First-principles data

Task: estimate the SevenNet-l3i5 (machine-learned potential) result for MnFe2Pd4Co5 (Pmm2).
Answer: mean atomic volume 12.9 Å^3/atom

As measured, unstrained InP (F-43m) has a volume of 25.41 Å³/atom (diffraction).
Task: estimate the PET-OMat-S+D3(BJ) (machine-learned potential) result for zinc-blende InP (+0.8% uniaxial strain along [001]).
Answer: mean atomic volume 25.6 Å^3/atom

Q: What does PBE give for Na3Li3Sb2 (P3m1)?
A: The mean atomic volume is 24.9 Å^3/atom.

Task: estimate the r2SCAN result for hexagonal SiGe (P6₃/mmc, #194).
Answer: mean atomic volume 17.9 Å^3/atom